Q: What does r²SCAN give for La2PtO2 in P-3m1, trigonal?
A: The magnetic moment per atom is 0.00 μ_B/atom.

Q: What does r²SCAN give for LaRuPtSi2 in I-4m2, tetragonal?
A: The formation energy is -1.04 eV/atom.

Q: What does r²SCAN give for UTc3C in Pm-3m (remark: the magnetic order is undecided)?
A: The maximum magnetic moment on an individual atom is 0.45 μB, the μ_0M_s is 0.02 T, the magnitude of the spin polarization at the Fermi level is 24 % and the energy advantage of parallel spin alignment over the best alternative arrangement is 1 meV per magnetic atom.

Q: What does r²SCAN+rVV10 give for La2O2Te in I4/mmm, tetragonal (temperature: 300)?
A: The r2SCAN-BTE phonon thermal conductivity at 300 K, maximised over all directions is 11.15 W/mK, the vdW-corrected r2SCAN phonon thermal conductivity κ_ph in the direction of poorest heat conduction at 300 K is 4.59 W/mK, the lattice thermal conductivity anisotropy κ_max/κ_min at 300 K (dispersion-corrected r2SCAN) is 2.4, the r2SCAN-BTE orientationally averaged lattice thermal conductivity at 300 K in the isotopically pure limit is 9.15 W/mK, the r2SCAN+vdW average phonon linewidth-to-frequency ratio at 300 K is 1.4 % and the wave-like tunneling fraction of the lattice thermal conductivity at 300 K from the Boltzmann transport equation with r2SCAN is 1 %.

Q: What does HSE06+D3 give for PdIBr in Pmn21, orthorhombic?
A: The formation energy is -0.33 eV/atom.

Task: estimate the HSE06 result for SrRhIO6 in P312.
Answer: calculated minimum direct band gap 3.68 eV

Q: What does r²SCAN give for MgH2 in I41/amd, tetragonal?
A: The average volume per atom is 11.2 Å³ per atom.
In the lab, MgH2 (P42/mnm) shows a volume of 10.27 Å³/atom (diffraction).

Q: What does LDA give for NiTl in P6/mmm?
A: The theoretical density is 12.76 g/cm^3 and the density of states at the Fermi level is 0.53 per eV per atom.

Task: estimate the r²SCAN+rVV10 result for HfS2 in R-3m, rhombohedral.
Answer: average volume per atom 22.9 Å³ per atom

Q: What does r²SCAN give for Ag3AsS3 in R3c?
A: The calculated band gap E_g is 1.34 eV.
In the lab, Ag3AsS3 (R3c) shows a band gap of 1.85 eV (proustite, powder, diffuse reflectance spectroscopy).

Q: What does GW (G0W0 from r²SCAN) give for BaTiSi3O9 in P-6c2?
A: The calculated band gap E_g is 6.16 eV.

Task: estimate the HSE06 with spin-orbit coupling result for AgSnSeI in P3m1, trigonal.
Answer: E_g^dir − E_g (HSE06+SOC) 0.11 eV and ΔE_valley (VBM, HSE06) 70 meV

Q: What does r²SCAN give for ScZrTc4 in P63mc, hexagonal?
A: The formation energy is -0.35 eV/atom.

Task: estimate the r²SCAN result for LiPdBe2 in Fm-3m, cubic.
Answer: magnetic moment per atom 0.00 μ_B/atom

Task: estimate the r²SCAN result for Sm3Ga5TiO14 in P3.
Answer: B_0 144 GPa

Q: What does r²SCAN give for Sr4Pt4SiP3 in R3, rhombohedral?
A: The phonon-limited resistivity at 300 K along the most conductive direction (r2SCAN) is 198.47 μΩ-cm, the maximum-to-minimum directional resistivity ratio from the r²SCAN functional is 1.14, the phonon-limited resistivity at 77 K from the Ziman formula (r2SCAN) is 31.62 μΩ-cm, the temperature coefficient of the phonon-limited resistivity at 300 K in r2SCAN is 0.372 % per K, the τ_Drude (300 K, r2SCAN) is 5.8 fs and the intraband plasma energy at the r2SCAN level is 2.02 eV.